Calculated properties

CCuNS in P63mc by DD-r2SCANH -> calculated widest DOS gap near the Fermi level E_F 4.247 eV, calculated energy of the lowest unoccupied state relative to the highest occupied state 4.247 eV [lab value: band gap 3.6 eV]
BaAu5 in P6/mmm, (10-10) surface, 16.0 Å film by optPBE-vdW -> electronic density of states near the Fermi level (within about 0.2 eV) 0.377 states/eV per atom
Ge2NpPd2 in I4/mmm, (100) facet, 4.1-Å-thick slab by PBEsol -> WF 4.32 eV
O2Sc4Sn3Y2 in I4/mmm, (101) facet, 4.3-Å-thick slab by HISS -> calculated E_gap 0.00 eV
AgRb2S4Ta in Fddd, (010) facet, 6.8-Å-thick slab by r2SCAN -> ionization energy 4.95 eV
Si2As2O in Cmc21 by B3LYP -> optical transition energy (median) 5.840 eV
TaWCr2 in Fm-3m, neutral Ta vacancy, 32-atom cell, from the pure elements by PET-OMat-S (machine-learned potential) -> formation enthalpy 4.35 eV
K2TiO3 (potassium metatitanate) in Cmcm, Hf_Ti defect, substituted fraction x = 1/6 by HSE06 -> calculated widest DOS gap near the Fermi level E_F 5.324 eV, calculated energy of the lowest unoccupied state relative to the highest occupied state 5.324 eV
CaAlSiN3 in P21 by HSE06 -> shortest interatomic distance 1.728 Å
Ni2Ge (dinickel germanide) in P63/mmc, As_Ni defect (11-fold site), substituted fraction x = 1/24 by vdW-DF-cx (remark: doubtful: it includes the strain energy of another functional's geometry) -> ΔE_sub 2.55 eV
GeMgMn in P4/nmm, (100) facet, 7.7-Å-thick slab by r2SCAN -> calculated E_gap 0.00 eV
NiTi2Zn5 in I4/mmm, (100) facet, 5.7-Å-thick slab by PBEsol -> WF 4.32 eV